DFT results

AlYO3 (P3m1), (11-20) surface, 6.6 Å film; GGA-PBE; calculated minimum vertical band gap 3.303 eV
hexagonal TiSSe (P63mc), two-dimensional crystal, 1 layer; r2SCAN meta-GGA; calculated minimum vertical band gap 1.166 eV
(001)-oriented marcasite iron(II) disulfide surface (Pnnm), 5.1 Å film; HSE06 hybrid DFT (remark: doubtful: the k-mesh, or the interpolation on it, may be too coarse); calculated minimum vertical band gap 0.206 eV
wurtzite magnesium selenide; revTPSS; calculated minimum vertical band gap 2.955 eV; vs experiment: MgSe (zincblende, F-43m): band gap 4.0 eV
Ge2Sb2S5 (P-3m1); HSE06@PBE; calculated minimum vertical band gap 0.702 eV
Cd4HgTe5 (I-4), (100) surface, 5.1 Å film; PBE0@PBE; calculated minimum vertical band gap 3.123 eV; vs experiment: bulk Cd4HgTe5 (alloy, F-43m): band gap 1.05 eV (300 K, optical transmission)
trigonal Hf3ZrS4Se4 (P3m1), two-dimensional crystal, 2 layers; PBE+D3(BJ); calculated minimum vertical band gap 0.590 eV
(11-20)-oriented rhombohedral MgAl2N2 surface (R-3m), 9.1 Å film; DFT-LDA; calculated minimum vertical band gap 1.034 eV
Zn5S4Te (I-4m2), (100) surface, 5.9 Å film; GGA-PBE (remark: doubtful: the cells may differ in a second way, such as a distortion that only some of them made, so their differences needn't come from the stated change); calculated minimum vertical band gap 1.432 eV
monoclinic SnSi3 (P2/m); HSE06@PBE; calculated minimum vertical band gap 0.801 eV
YF3 (Pnma), (010) surface, 10.4 Å film; PBE0@PBE; calculated minimum vertical band gap 10.24 eV
(100)-oriented orthorhombic CdHgZnTe3 surface (Imm2), 6.7 Å film; HSE06@PBE; calculated minimum vertical band gap 1.874 eV
tetragonal CdPbO2 (P4mm), two-dimensional crystal, 2 layers; DFT-LDA; calculated minimum vertical band gap 2.075 eV
wurtzite gallium arsenide; HSE06@PBE; calculated minimum vertical band gap 1.390 eV; vs experiment: GaAs (sphalerite, F-43m): band gap 1.42 eV (298 K)
rhombohedral PbSiAs2 (R3m), two-dimensional crystal, 1 layer; DFT-LDA (remark: doubtful: the gap is so narrow that the bands may be crossed or inverted); calculated minimum vertical band gap 0.153 eV
α-PbO2-type SnO2 (Pbcn); HSE06 hybrid DFT; calculated minimum vertical band gap 2.544 eV; vs experiment: SnO2 (Pbcn): band gap 3.74 eV (film, optical transmission)